Relaxed structures from a DFT study of Pt on In's site in InSb (F-43m)

They can include metastable forms and reference structures, such as a clean host or a free molecule. Learned potentials proposed many of the starting structures, and made any amorphous part.

A periodic cell (In26PtSb27, net moment 1 μB), relaxed in HSE06:
54
Lattice="9.7811 0 -9.7811 0 9.7811 -9.7811 9.7811 9.7811 0" pbc="T T T"
In 13.016 12.993 -19.503
Sb 18.099 18.064 -18.1
Sb 11.338 11.217 -17.987
Sb 14.68 14.689 -17.938
In 9.78 6.583 -16.329
In 13.056 9.808 -16.283
In 9.841 13.002 -16.317
In 16.301 13.058 -16.302
Sb 11.431 8.146 -14.661
Sb 8.176 11.412 -14.658
Sb 14.671 11.432 -14.671
Sb 11.413 14.69 -14.662
Sb 17.934 14.688 -14.678
Sb 14.672 17.959 -14.671
In 16.282 9.799 -13.065
In 6.516 6.531 -13.041
In 9.796 9.768 -13.028
In 19.517 12.998 -13.018
In 13.045 13.058 -13.037
Sb 11.406 4.826 -11.401
Sb 8.164 8.134 -11.4
Sb 14.664 8.145 -11.428
Sb 18.003 11.196 -11.356
Sb 4.899 11.407 -11.384
Sb 11.41 11.422 -11.408
Sb 8.148 14.688 -11.415
Sb 14.665 14.688 -11.399
Sb 11.228 18.063 -11.259
Pt 9.786 0.09 -9.777
In 9.781 6.474 -9.781
In 3.218 6.59 -9.777
In 16.338 6.58 -9.777
In 6.536 9.767 -9.767
In 13.027 9.763 -9.795
In 16.334 12.99 -9.822
In 9.779 13.062 -9.782
Sb 8.161 4.827 -8.155
Sb 11.398 8.132 -8.162
Sb 8.153 11.422 -8.152
Sb 14.659 11.404 -8.175
Sb 4.898 8.149 -8.133
Sb 11.41 14.686 -8.148
In 6.574 0.052 -6.565
In 3.26 3.274 -6.524
In 6.534 6.494 -6.536
In 13.048 6.53 -6.518
In 9.767 9.765 -6.533
Sb 4.891 4.88 -4.89
Sb 8.133 8.142 -4.901
Sb 11.388 11.409 -4.906
In 6.523 3.27 -3.253
In 3.21 0.051 -3.212
In 3.248 6.493 -3.244
In 9.787 6.573 -3.237

A periodic cell (In26PtSb27, charge -1, net moment 2 μB), relaxed in HSE06:
54
Lattice="9.7811 0 -9.7811 0 9.7811 -9.7811 9.7811 9.7811 0" pbc="T T T"
In 13.005 12.973 -19.503
In 16.344 16.371 -19.522
Sb 18.059 18.105 -18.07
Sb 11.339 11.225 -17.995
Sb 14.675 14.674 -17.949
In 13.048 9.808 -16.296
In 9.84 12.976 -16.333
In 16.299 13.057 -16.296
In 13.044 16.283 -16.3
In 19.524 16.377 -16.343
Sb 11.419 8.147 -14.671
Sb 8.152 11.42 -14.666
Sb 14.671 11.419 -14.672
Sb 11.396 14.673 -14.668
Sb 17.952 14.673 -14.672
Sb 14.673 17.925 -14.67
In 16.291 9.802 -13.052
In 13.023 6.505 -13.022
In 9.783 9.776 -13.042
In 19.518 12.971 -13.001
In 6.533 13.066 -13.026
In 13.046 13.056 -13.043
In 16.303 16.282 -13.038
In 9.824 16.367 -13.004
Sb 11.407 4.834 -11.402
Sb 8.157 8.137 -11.405
Sb 14.67 8.144 -11.419
Sb 4.893 11.417 -11.407
Sb 11.408 11.418 -11.409
Sb 8.156 14.715 -11.407
Sb 14.67 14.671 -11.389
Sb 18.003 11.206 -11.346
Sb 11.269 18.103 -11.289
Pt 9.786 0.083 -9.778
In 9.782 6.483 -9.779
In 6.521 9.776 -9.778
In 13.041 9.774 -9.784
In 16.346 12.968 -9.823
In 9.78 13.065 -9.781
In 12.995 16.377 -9.816
Sb 8.16 4.834 -8.154
Sb 11.406 8.136 -8.155
Sb 8.153 11.418 -8.152
Sb 14.664 11.415 -8.152
Sb 11.403 14.714 -8.157
Sb 4.891 8.147 -8.143
In 6.548 0.005 -6.544
In 3.25 3.289 -6.532
In 6.539 6.505 -6.538
In 9.777 9.774 -6.518
Sb 4.891 4.897 -4.889
Sb 8.142 8.143 -4.891
Sb 11.411 11.417 -4.898
In 3.235 0.005 -3.233

A periodic cell (In26PtSb27, charge -1), relaxed in HSE06 with forces of up to 0.15 eV/Å left:
54
Lattice="9.7811 0 -9.7811 0 9.7811 -9.7811 9.7811 9.7811 0" pbc="T T T"
In 13 13.014 -19.481
In 16.348 16.337 -19.545
Sb 18.162 17.982 -18.13
Sb 11.28 11.276 -18.041
Sb 14.677 14.694 -17.932
In 12.998 9.853 -16.337
In 9.859 13.024 -16.33
In 16.284 13.049 -16.288
In 13.058 16.317 -16.289
In 19.556 16.325 -16.325
Sb 11.431 8.148 -14.684
Sb 8.18 11.415 -14.683
Sb 14.669 11.394 -14.673
Sb 11.42 14.693 -14.665
Sb 17.919 14.696 -14.679
Sb 14.67 17.996 -14.672
In 13.059 13.049 -13.054
In 16.285 16.321 -13.052
In 13.033 6.518 -13.022
In 9.795 9.766 -13.045
In 16.343 9.852 -13.007
In 6.511 13.026 -13.044
In 19.488 13.032 -13.017
In 9.795 16.327 -13.012
Sb 11.412 4.846 -11.411
Sb 8.157 8.141 -11.404
Sb 14.696 8.151 -11.425
Sb 4.871 11.41 -11.378
Sb 11.416 11.417 -11.415
Sb 8.137 14.663 -11.425
Sb 14.663 14.696 -11.413
Sb 18.056 11.289 -11.312
Sb 11.188 17.983 -11.205
In 16.341 13.02 -9.857
Pt 9.773 0.051 -9.788
In 9.782 6.482 -9.78
In 6.516 9.766 -9.766
In 13.047 9.764 -9.794
In 9.782 13.055 -9.78
In 12.999 16.336 -9.787
Sb 11.404 8.14 -8.157
Sb 14.693 11.408 -8.183
Sb 8.15 4.846 -8.149
Sb 4.87 8.152 -8.132
Sb 8.146 11.417 -8.146
Sb 11.428 14.657 -8.132
In 6.625 0.016 -6.615
In 3.275 3.242 -6.512
In 6.533 6.518 -6.534
In 9.768 9.766 -6.515
Sb 4.891 4.889 -4.889
Sb 8.133 8.148 -4.874
Sb 11.382 11.414 -4.877
In 3.158 0.017 -3.161

A periodic cell (In26PtSb27, charge -2, net moment 1 μB), relaxed in HSE06 with forces of up to 0.12 eV/Å left:
54
Lattice="9.7811 0 -9.7811 0 9.7811 -9.7811 9.7811 9.7811 0" pbc="T T T"
In 12.989 12.992 -19.487
In 16.35 16.346 -19.493
Sb 11.257 11.265 -18.076
Sb 18.097 18.043 -18.083
Sb 14.663 14.67 -17.941
In 12.98 9.862 -16.36
In 16.368 19.534 -16.36
In 9.853 12.996 -16.348
In 16.275 13.047 -16.278
In 13.05 16.292 -16.294
In 19.503 16.34 -16.339
Sb 11.417 8.147 -14.702
Sb 8.157 11.419 -14.685
Sb 14.667 11.372 -14.676
Sb 11.404 14.669 -14.68
Sb 17.932 14.673 -14.666
Sb 14.67 17.952 -14.673
In 9.792 9.774 -13.056
In 13.067 13.048 -13.066
In 13.037 6.543 -13.026
In 16.359 9.865 -12.986
In 6.53 13.05 -13.026
In 19.494 13.003 -12.999
In 9.847 16.341 -12.998
In 16.293 16.299 -13.047
In 12.979 19.535 -12.978
Sb 11.42 4.855 -11.419
Sb 8.156 8.145 -11.406
Sb 14.71 8.152 -11.411
Sb 4.872 11.416 -11.402
Sb 11.417 11.419 -11.416
Sb 8.151 14.703 -11.409
Sb 14.677 14.674 -11.406
Sb 18.078 11.276 -11.278
Sb 11.25 18.044 -11.255
In 16.351 12.998 -9.852
In 9.782 6.478 -9.78
In 6.506 9.775 -9.771
In 13.057 9.774 -9.788
Pt 19.555 9.785 -9.787
In 9.784 13.066 -9.778
In 12.996 16.345 -9.84
Sb 11.406 8.143 -8.155
Sb 14.692 11.414 -8.159
Sb 8.142 4.856 -8.142
Sb 4.856 8.151 -8.147
Sb 8.146 11.419 -8.144
Sb 11.416 14.7 -8.145
In 6.531 6.544 -6.527
In 9.773 9.773 -6.502
In 13.04 13.045 -6.527
Sb 4.891 4.897 -4.889
Sb 8.148 8.149 -4.854
Sb 11.405 11.418 -4.875

A periodic cell (In26PtSb27, charge -3), relaxed in HSE06:
54
Lattice="9.7811 0 -9.7811 0 9.7811 -9.7811 9.7811 9.7811 0" pbc="T T T"
In 12.949 12.942 -19.506
In 16.329 16.34 -19.465
Sb 11.198 11.214 -18.147
Sb 14.632 14.625 -17.971
Sb 18.013 18.074 -18.047
In 12.948 9.877 -16.399
In 9.838 12.942 -16.396
In 19.452 16.354 -16.36
In 16.262 13.044 -16.279
In 13.024 16.242 -16.314
In 16.308 19.481 -16.328
Sb 11.394 8.154 -14.724
Sb 8.121 11.415 -14.7
Sb 14.656 11.353 -14.688
Sb 11.364 14.628 -14.708
Sb 17.949 14.641 -14.663
Sb 14.661 17.874 -14.681
In 9.775 9.785 -13.074
In 13.06 13.044 -13.088
In 13.023 6.564 -13.037
In 16.366 9.878 -12.973
In 19.485 12.96 -12.975
In 6.536 13.065 -13.027
In 9.874 16.344 -13.002
In 16.307 16.257 -13.043
In 13.021 19.479 -13.025
Sb 11.415 4.865 -11.431
Sb 8.149 8.146 -11.415
Sb 14.704 8.154 -11.408
Sb 4.869 11.416 -11.437
Sb 11.41 11.418 -11.422
Sb 14.681 14.641 -11.403
Sb 8.151 14.726 -11.406
Sb 11.299 18.075 -11.32
Sb 18.099 11.242 -11.237
In 16.362 12.966 -9.855
In 12.993 16.351 -9.893
In 9.779 6.484 -9.783
In 6.495 9.785 -9.784
In 13.063 9.787 -9.782
In 9.78 13.071 -9.783
Pt 9.751 19.447 -9.807
Sb 11.406 8.147 -8.154
Sb 4.844 8.153 -8.168
Sb 11.402 14.733 -8.164
Sb 8.131 4.867 -8.146
Sb 8.145 11.417 -8.148
Sb 14.682 11.426 -8.134
In 6.527 6.564 -6.534
In 9.782 9.785 -6.492
In 13.019 13.072 -6.538
Sb 4.888 4.919 -4.892
Sb 8.153 8.155 -4.851
Sb 11.43 11.422 -4.87

A periodic cell (In26PtSb27, charge +1), relaxed in DD-RSH-CAM:
54
Lattice="9.7811 0 -9.7811 0 9.7811 -9.7811 9.7811 9.7811 0" pbc="T T T"
Sb 18.064 18.158 -18.073
Sb 11.378 11.127 -17.954
Sb 14.684 14.683 -17.95
In 9.782 6.626 -16.333
In 9.831 12.967 -16.317
In 13.039 16.291 -16.306
Sb 14.673 11.472 -14.669
Sb 11.399 14.683 -14.656
Sb 17.951 14.68 -14.679
Sb 14.672 17.915 -14.67
Sb 11.433 8.147 -14.638
Sb 8.165 11.414 -14.637
In 6.526 6.511 -13.032
In 9.788 9.77 -13.016
In 13.028 13.067 -13.02
Sb 11.391 4.798 -11.387
Sb 8.164 8.123 -11.4
Sb 14.632 8.137 -11.429
Sb 17.957 11.096 -11.398
Sb 4.924 11.411 -11.395
Sb 11.401 11.423 -11.402
Sb 8.164 14.728 -11.401
Sb 14.665 14.679 -11.385
Sb 11.264 18.157 -11.285
Pt 9.781 0.128 -9.781
In 9.782 6.476 -9.78
In 3.219 6.628 -9.771
In 16.339 6.621 -9.779
In 6.549 9.769 -9.774
In 13.012 9.766 -9.789
In 16.335 12.955 -9.804
In 9.777 13.07 -9.784
In 3.239 12.963 -9.737
Sb 8.177 4.798 -8.168
Sb 11.399 8.121 -8.16
Sb 8.159 11.424 -8.159
Sb 14.633 11.405 -8.163
Sb 11.393 14.722 -8.164
Sb 4.926 8.147 -8.13
In 6.522 0.076 -6.515
In 3.245 3.312 -6.537
In 6.544 6.464 -6.546
In 3.33 9.772 -6.452
In 9.772 9.767 -6.546
In 6.538 13.068 -6.537
Sb 4.891 4.881 -4.889
Sb 8.131 8.136 -4.927
Sb 11.4 11.409 -4.929
In 3.264 0.076 -3.261
In 6.442 9.748 -3.34
In 6.54 3.308 -3.24
In 3.233 6.465 -3.237
In 9.79 6.617 -3.231
In 9.752 12.96 -3.234

A periodic cell (In26PtSb27, net moment 1 μB), relaxed in DD-RSH-CAM:
54
Lattice="9.7811 0 -9.7811 0 9.7811 -9.7811 9.7811 9.7811 0" pbc="T T T"
In 13.017 12.99 -19.5
Sb 18.092 18.069 -18.094
Sb 11.323 11.213 -18.004
Sb 14.675 14.686 -17.937
In 9.767 6.589 -16.328
In 13.051 9.816 -16.289
In 9.845 12.999 -16.318
In 16.299 13.062 -16.3
In 13.049 16.311 -16.297
Sb 11.43 8.145 -14.663
Sb 8.172 11.411 -14.658
Sb 14.671 11.428 -14.672
Sb 11.414 14.686 -14.665
Sb 17.933 14.685 -14.673
Sb 14.671 17.955 -14.671
In 16.287 9.808 -13.058
In 6.514 6.532 -13.042
In 13.026 6.494 -13.022
In 9.795 9.769 -13.027
In 19.515 12.995 -13.019
In 13.048 13.062 -13.038
Sb 11.407 4.817 -11.401
Sb 8.166 8.127 -11.399
Sb 14.665 8.143 -11.427
Sb 4.9 11.405 -11.388
Sb 11.411 11.424 -11.41
Sb 8.151 14.701 -11.413
Sb 14.67 14.687 -11.401
Sb 18.013 11.199 -11.341
Sb 11.237 18.068 -11.262
Pt 9.783 0.073 -9.78
In 9.781 6.466 -9.781
In 3.222 6.596 -9.788
In 16.337 6.586 -9.764
In 6.539 9.766 -9.769
In 13.025 9.762 -9.794
In 16.331 12.989 -9.825
In 9.778 13.069 -9.783
Sb 8.16 4.818 -8.155
Sb 11.396 8.125 -8.164
Sb 8.151 11.424 -8.15
Sb 14.657 11.401 -8.17
Sb 11.407 14.698 -8.152
Sb 4.898 8.149 -8.133
In 6.57 0.041 -6.561
In 3.255 3.284 -6.529
In 6.538 6.496 -6.537
In 9.768 9.764 -6.534
Sb 4.891 4.883 -4.89
Sb 8.133 8.141 -4.897
Sb 11.393 11.407 -4.907
In 3.214 0.041 -3.215
In 6.529 3.28 -3.248
In 9.802 6.58 -3.236

A periodic cell (In26PtSb27, charge -1, net moment 2 μB), relaxed in DD-RSH-CAM:
54
Lattice="9.7811 0 -9.7811 0 9.7811 -9.7811 9.7811 9.7811 0" pbc="T T T"
In 13.005 12.974 -19.505
In 16.344 16.371 -19.515
Sb 18.058 18.108 -18.068
Sb 11.324 11.222 -18.012
Sb 14.673 14.669 -17.948
In 6.545 9.781 -16.321
In 13.042 9.816 -16.302
In 9.838 12.976 -16.334
In 16.298 13.057 -16.294
In 13.044 16.28 -16.301
In 19.518 16.377 -16.342
Sb 11.418 8.148 -14.675
Sb 8.148 11.419 -14.666
Sb 14.671 11.417 -14.672
Sb 11.398 14.669 -14.671
Sb 17.95 14.668 -14.669
Sb 14.673 17.916 -14.668
In 13.023 6.509 -13.022
In 9.783 9.777 -13.043
In 16.297 9.811 -13.046
In 19.521 12.973 -13
In 6.536 13.072 -13.022
In 13.048 13.056 -13.046
In 16.304 16.278 -13.036
In 9.83 16.366 -13.004
Sb 11.406 4.835 -11.4
Sb 8.154 8.136 -11.407
Sb 14.674 8.144 -11.417
Sb 4.893 11.417 -11.41
Sb 11.409 11.419 -11.411
Sb 8.159 14.719 -11.403
Sb 14.673 14.665 -11.39
Sb 18.016 11.207 -11.332
Sb 11.271 18.105 -11.291
Pt 9.785 0.066 -9.779
In 9.782 6.487 -9.779
In 6.52 9.778 -9.778
In 13.043 9.775 -9.785
In 16.346 12.969 -9.82
In 9.78 13.065 -9.781
In 12.996 16.378 -9.823
Sb 8.161 4.835 -8.155
Sb 11.408 8.136 -8.152
Sb 8.151 11.419 -8.15
Sb 11.4 14.719 -8.16
Sb 4.887 8.148 -8.146
Sb 14.663 11.414 -8.149
In 3.248 3.296 -6.535
In 6.539 6.509 -6.538
In 9.776 9.775 -6.516
Sb 4.891 4.897 -4.889
Sb 8.143 8.143 -4.886
Sb 11.414 11.416 -4.9
In 3.238 0 -3.237

A periodic cell (In26PtSb27, charge -1), relaxed in DD-RSH-CAM:
54
Lattice="9.7811 0 -9.7811 0 9.7811 -9.7811 9.7811 9.7811 0" pbc="T T T"
In 12.994 13.016 -19.473
Sb 11.264 11.27 -18.055
Sb 18.167 17.972 -18.13
Sb 14.676 14.697 -17.932
In 12.988 9.865 -16.346
In 9.867 13.027 -16.334
In 16.281 13.047 -16.288
In 13.06 16.325 -16.288
Sb 11.434 8.15 -14.687
Sb 8.185 11.417 -14.687
Sb 14.669 11.389 -14.674
Sb 11.422 14.695 -14.666
Sb 17.914 14.7 -14.679
Sb 14.669 18.01 -14.673
In 13.06 13.047 -13.055
In 16.282 16.331 -13.054
In 13.037 6.524 -13.022
In 9.796 9.765 -13.047
In 16.352 9.864 -12.999
In 19.48 13.037 -13.014
In 9.793 16.322 -13.015
Sb 11.417 4.849 -11.415
Sb 8.16 8.143 -11.402
Sb 14.703 8.155 -11.426
Sb 4.866 11.41 -11.373
Sb 11.416 11.416 -11.414
Sb 8.133 14.655 -11.429
Sb 14.663 14.7 -11.414
Sb 18.07 11.286 -11.301
Sb 11.184 17.973 -11.203
In 16.345 13.023 -9.865
Pt 9.771 0.024 -9.789
In 9.782 6.479 -9.78
In 6.514 9.765 -9.765
In 13.049 9.763 -9.794
In 9.782 13.054 -9.78
In 6.568 16.334 -9.765
In 12.999 16.333 -9.785
Sb 11.402 8.142 -8.159
Sb 14.699 11.407 -8.188
Sb 8.146 4.849 -8.145
Sb 4.865 8.155 -8.13
Sb 8.146 11.416 -8.146
Sb 11.433 14.648 -8.127
In 6.635 0.018 -6.623
In 3.281 3.234 -6.507
In 6.531 6.524 -6.532
In 9.768 9.765 -6.513
In 9.778 16.32 -6.541
Sb 4.892 4.891 -4.888
Sb 8.132 8.15 -4.869
Sb 11.378 11.415 -4.872
In 6.506 3.238 -3.267
In 3.149 0.018 -3.153

A periodic cell (In26PtSb27, charge -2, net moment 1 μB), relaxed in DD-RSH-CAM:
54
Lattice="9.7811 0 -9.7811 0 9.7811 -9.7811 9.7811 9.7811 0" pbc="T T T"
In 12.989 12.992 -19.487
In 16.35 16.346 -19.493
Sb 11.257 11.265 -18.076
Sb 18.097 18.043 -18.083
Sb 14.663 14.67 -17.941
In 12.98 9.862 -16.36
In 16.368 19.534 -16.36
In 9.853 12.996 -16.348
In 16.275 13.047 -16.278
In 13.05 16.292 -16.294
In 19.503 16.34 -16.339
Sb 11.417 8.147 -14.702
Sb 8.157 11.419 -14.685
Sb 14.667 11.372 -14.676
Sb 11.404 14.669 -14.68
Sb 17.932 14.673 -14.666
Sb 14.67 17.952 -14.673
In 9.792 9.774 -13.056
In 13.067 13.048 -13.066
In 13.037 6.543 -13.026
In 16.359 9.865 -12.986
In 6.53 13.05 -13.026
In 19.494 13.003 -12.999
In 9.847 16.341 -12.998
In 16.293 16.299 -13.047
In 12.979 19.535 -12.978
Sb 11.42 4.855 -11.419
Sb 8.156 8.145 -11.406
Sb 14.71 8.152 -11.411
Sb 4.872 11.416 -11.402
Sb 11.417 11.419 -11.416
Sb 8.151 14.703 -11.409
Sb 14.677 14.674 -11.406
Sb 18.078 11.276 -11.278
Sb 11.25 18.044 -11.255
In 16.351 12.998 -9.852
In 9.782 6.478 -9.78
In 6.506 9.775 -9.771
In 13.057 9.774 -9.788
Pt 19.555 9.785 -9.787
In 9.784 13.066 -9.778
In 12.996 16.345 -9.84
Sb 11.406 8.143 -8.155
Sb 14.692 11.414 -8.159
Sb 8.142 4.856 -8.142
Sb 4.856 8.151 -8.147
Sb 8.146 11.419 -8.144
Sb 11.416 14.7 -8.145
In 6.531 6.544 -6.527
In 9.773 9.773 -6.502
In 13.04 13.045 -6.527
Sb 4.891 4.897 -4.889
Sb 8.148 8.149 -4.854
Sb 11.405 11.418 -4.875

A periodic cell (In26PtSb27, charge -3), relaxed in DD-RSH-CAM:
54
Lattice="9.7811 0 -9.7811 0 9.7811 -9.7811 9.7811 9.7811 0" pbc="T T T"
In 12.945 12.938 -19.502
In 16.33 16.341 -19.46
Sb 11.189 11.207 -18.156
Sb 14.631 14.623 -17.974
Sb 18.012 18.08 -18.046
In 12.944 9.884 -16.404
In 9.842 12.938 -16.4
In 19.447 16.357 -16.362
In 16.261 13.043 -16.278
In 13.022 16.24 -16.316
In 16.306 19.48 -16.325
Sb 11.395 8.154 -14.729
Sb 14.656 11.347 -14.688
Sb 8.121 11.417 -14.702
Sb 11.36 14.627 -14.708
Sb 17.952 14.64 -14.664
Sb 14.661 17.869 -14.681
In 9.776 9.785 -13.077
In 13.061 13.044 -13.089
In 13.023 6.566 -13.037
In 16.369 9.884 -12.969
In 19.481 12.957 -12.972
In 6.537 13.067 -13.026
In 9.879 16.346 -13
In 16.31 16.255 -13.041
In 13.023 19.477 -13.027
Sb 11.417 4.862 -11.433
Sb 8.15 8.147 -11.414
Sb 14.709 8.154 -11.409
Sb 4.867 11.418 -11.437
Sb 11.411 11.419 -11.423
Sb 14.681 14.64 -11.401
Sb 8.151 14.731 -11.405
Sb 11.3 18.081 -11.32
Sb 18.106 11.237 -11.229
In 16.365 12.964 -9.859
In 12.991 16.354 -9.898
In 9.779 6.481 -9.783
In 6.492 9.785 -9.783
In 13.066 9.787 -9.783
In 9.78 13.073 -9.783
Pt 9.75 19.44 -9.808
Sb 11.406 8.148 -8.155
Sb 4.84 8.153 -8.166
Sb 11.402 14.738 -8.164
Sb 8.13 4.864 -8.144
Sb 8.145 11.418 -8.147
Sb 14.684 11.428 -8.134
In 6.527 6.566 -6.534
In 9.782 9.786 -6.489
In 13.018 13.074 -6.538
Sb 4.888 4.92 -4.891
Sb 11.431 11.424 -4.868
Sb 8.152 8.155 -4.846
